Compound & Symmetry & System & Theory & Calculated bandgap energy [eV] & lab value \\
\hline
YGa2 & Cmcm & - & r²SCAN & 0.00 & YGa2 (C32, P6/mmm): band gap = 0 eV (a metal, no gap) \\
trigonal V2Re7 & P-3m1 & - & TM & 0.00 & - \\
tetragonal HgInGa4Se8 & P-42m & +1% biaxial strain in the (001) plane, other dimensions held & HSE06 & 0.00 & - \\
Zr2InC MAX phase & P63/mmc & - & PBEsol & 0.00 & - \\
HfCl4 & P2/c & - & HSE06@PBE & 5.40 & - \\
tetragonal HfTiN & P4/nmm & on the lattice of HfCrN & PBEsol+DMFT & 0.00 & - \\
hexagonal U2Ta & P6/mmm & - & OFR2 & 0.00 & - \\
Sc3Zn4Si2 & P-62m & - & r2SCAN+SOC & 0.00 & - \\
La2Zr2O7 & Fd-3m & +1.2% biaxial strain in the (111) plane & HSE06 & 5.63 & - \\
orthorhombic TaNbB3 & Amm2 & - & AM05 & 0.00 & - \\
tetragonal Pt3Ni & P4/mmm & - & vdW-DF-C09 & 0.00 & - \\
tetragonal ZrSeS & P-4m2 & -0.5% uniaxial strain along [100] & HSE06 & 0.74 & unstrained ZrSeS (alloy, P-3m1): band gap = 1.32 eV (optical absorption) \\
cubic AuGeSb & F-43m & - & MS2 & 0.00 & - \\
cubic NbRh3B & Pm-3m & - & vdW-DF2 & 0.00 & - \\
tetragonal MgSn3O4 & P4mm & - & HSE06 & 0.87 & - \\
FeCoB2 & P1 & - & PBEsol+DMFT & 0.00 & - \\